TM run on MoSiSb [I4mm, No. 107] finished: density of states within about 0.2 eV of the Fermi energy = 0.486 states/eV per atom, mean carrier speed at the Fermi energy = 6.241 10⁵ m/s
DFT-r2SCAN run on CaTiF6 [Fm-3m] finished: average volume per atom = 17 Å^3/atom; vs observed: CaTiF6 (R-3m): volume 16.99 Å³/atom (diffraction)
r2SCAN+D3(BJ) run on SnLa4Se2S [I4/mmm, No. 139] finished: average volume per atom = 29 Å^3/atom
rVV10 run on NbO2F [Cc] finished: theoretical bandgap energy = 2.4 eV; vs observed: NbO2F (ReO3 type, Pm-3m): optical gap 3.1 eV (diffuse reflectance)
PET-OMAD-S (machine-learned potential) run on ZnLi7 [Fm-3m, No. 225] finished: compression modulus = 20 GPa
LAK run on InCuPdTi [F-43m, No. 216] finished: density of states within about 0.2 eV of the Fermi energy = 0.498 states/eV per atom, mean carrier speed at the Fermi energy = 3.497 10⁵ m/s
DFT-r2SCAN run on AlGa3Sb2PN [Pm, No. 6] finished: average distance from Sb to its 4 nearest neighbors = 2.619 angstrom, average distance from P to its 4 nearest neighbors = 2.369 angstrom
DFT-r2SCAN run on W5Ta [Cmmm, No. 65] finished: frequency of the lowest Γ-point optical mode (negative values denote imaginary frequencies) = 149.7 1/cm
r2SCAN+rVV10 run on AlSiS [C2/m] finished: theoretical bandgap energy = 1.1 eV
HSE06+BSE run on zinc-blende MgSe, -1.2% biaxial strain in the (111) plane finished: RI at 589 nm (incl. excitons) = 2.443; vs observed: unstrained MgSe (phase not stated): refractive index 2.44 (at 589 nm)
DFT-r2SCAN run on GaCdAsS [R3m, No. 160], -2% biaxial strain in the (0001) plane finished: average volume per atom = 23 Å^3/atom
r2SCAN+D3(BJ)-ATM+SOC run on NbTa2Si [Ama2, No. 40] finished: density of states within about 0.4 eV of the Fermi energy = 0.900 states/eV per atom
DFT-PBEsol run on MgSc2O4 [Fd-3m] finished: frequency of the lowest Γ-point optical mode (negative values denote imaginary frequencies) = 127.5 1/cm, directionally averaged lattice thermal conductivity κ_L at 300 K = 21.30 W/m·K, κ_l,avg (300 K, no isotope scattering) = 21.45 W/m·K
DFT-PBEsol run on BaCaAuAs [F-43m] finished: compression modulus = 48 GPa
AM05+SOC run on PdCaTe [P-6m2, No. 187], on the lattice of SrPdTe finished: density of states within about 0.2 eV of the Fermi energy = 0.257 states/eV per atom, mean carrier speed at the Fermi energy = 4.017 10⁵ m/s
DFT-r2SCAN run on Tl2CaBr4 [C2/m, No. 12] finished: average volume per atom = 35 Å^3/atom
DFT-r2SCAN run on Eu2Au4ZnGaIn2 [C222] finished: heat of formation = -0.6 eV atom⁻¹
DFT-PBEsol run on Ta2V3Cu [R-3m] finished: compression modulus = 208 GPa
DFT-r2SCAN run on CuCo3 [P4/mmm, No. 123] finished: density of states within about 0.2 eV of the Fermi energy = 0.647 states/eV per atom, mean carrier speed at the Fermi energy = 3.989 10⁵ m/s, spin polarisation in the vicinity of the Fermi level = -59.32 %, largest local spin magnetic moment μ_spin = 1.918 μB
PBE0 run on smithsonite (ZnCO3), -1% biaxial strain in the (11-20) plane finished: theoretical bandgap energy = 6.6 eV
DFT-PBEsol run on BaSrAu4Ag2Zn4 [C2/m] finished: average volume per atom = 21 Å^3/atom
DFT-PBEsol run on Zn2RbCsP2 [P-3m1, No. 164] (remark: without LO-TO splitting) finished: highest Γ-point phonon frequency = 319 1/cm
SCAN run on InPd6Ti [P4/mmm, No. 123] finished: density of states within about 0.2 eV of the Fermi energy = 0.417 states/eV per atom
DFT-PBEsol run on B2O3-II finished: average volume per atom = 7 Å^3/atom; vs observed: B2O3 (P3121): volume 9.05 Å³/atom (diffraction)